Volume: theory against experiment

C6H3Li2N3O7 (P21): calculated: r2SCAN+rVV10 10.15 Å³/atom | measured: 10.73 Å³/atom (293 K, diffraction)
CeRh3B2 (P6/mmm): calculated: r²SCAN 13.32 Å³/atom; PBE 13.45 Å³/atom | measured: 13.30 Å³/atom (diffraction)
K4P2O6·4H2O (Cc): calculated: r2SCAN+rVV10 11.85 Å³/atom; r²SCAN 12.13 Å³/atom | measured: 12.09 Å³/atom (100 K, diffraction)
D8₈ Mn5Si3: calculated: vdW-DF2 13.03 Å³/atom; PBEsol 11.03 Å³/atom; r²SCAN 12.65 Å³/atom; LAK 13.26 Å³/atom; rev-vdW-DF2 11.33 Å³/atom; LDA 10.6 Å³/atom; PBE0 13.37 Å³/atom; PBE 12.29 Å³/atom | measured: 12.44 Å³/atom (diffraction)
KZn(BH4)3 (R3): calculated: r2SCAN+rVV10 10.85 Å³/atom; r²SCAN 11.45 Å³/atom | measured: 10.85 Å³/atom (100 K, diffraction)
double perovskite Ca2TiSiO6: calculated: r²SCAN 10.18 Å³/atom; r2SCAN+U 10.2 Å³/atom; PBE 10.47 Å³/atom; PW91 10.45 Å³/atom; PET-OMAD-S (machine-learned potential) 10.14 Å³/atom; LDA 9.888 Å³/atom; PBEsol 10.14 Å³/atom; r2SCAN+rVV10 10.12 Å³/atom | measured: 10.17 Å³/atom (diffraction)
hexagonal HoH3: calculated: r²SCAN 9.26 Å³/atom | measured: 9.42 Å³/atom (diffraction)
LiInSn (F-43m): calculated: a learned potential, on a structure that the potential relaxed and DFT didn't, by a learned potential, on a structure that it relaxed and DFT didn't 24.43 Å³/atom | measured: 24.80 Å³/atom (diffraction)
BiPO4 (P3121): calculated: PBE 13.63 Å³/atom | measured: 15.08 Å³/atom (diffraction)
double perovskite Cs2NaVCl6 (Fm-3m): calculated: PBE 28.98 Å³/atom | measured: 27.72 Å³/atom (296 K, diffraction)
KICl2 (P21/c): calculated: r2SCAN+rVV10 32.1 Å³/atom | measured: 33.47 Å³/atom (diffraction)
C5H4O3N2 (Cmc21): calculated: r2SCAN+rVV10 9.02 Å³/atom | measured: 9.65 Å³/atom (298 K, diffraction)